First-principles data

SnPtS3Te (space group P3m1) / v2-sregTM (remark: doubtful: the gap is so narrow that the bands may be crossed or inverted) / calculated direct band gap: 1.131 eV
ZrSn2S3Se3 (space group P3m1) / HSE06+D3(BJ) / calculated direct band gap: 1.500 eV / hole eff. mass (directional harmonic avg.): 0.545 mₑ / Hill shear modulus: 26.69 GPa / polycrystalline Young's modulus (Hill): 66.14 GPa / elastic tensor component C11: 135.2 GPa / elastic tensor component C12: 32.42 GPa
CaTiV2O8 (space group I-4m2), on the lattice of CaZrV2O8 / LDA+U / calculated direct band gap: 1.822 eV
CuInSSe (space group I212121) / HSE06 / calculated direct band gap: 0.980 eV [lab value: CuInSSe (alloy, I-42d): band gap = 1.2 eV]
TiGe3C4 (space group P3m1), constrained to the TiSi3C4 lattice / r²SCAN / calculated direct band gap: 1.754 eV
SrNiF6 (space group R-3), constrained to the CaNiF6 lattice / GW (G0W0@PBE) / calculated direct band gap: 4.576 eV
Cd2GeSe4 (space group I-42m), under biaxial strain of +0.8% in the (001) plane / CAM-B3LYP+SOC / calculated direct band gap: 4.612 eV
Lu2Si2O7 (lutetium pyrosilicate) (space group C2/m), under biaxial strain of +3% in the (100) plane / mTASK / calculated direct band gap: 7.930 eV [lab value: unstrained Lu2Si2O7 (C2/m): optical gap = 7.15 eV (10 K, exciton peak in synchrotron VUV luminescence excitation)]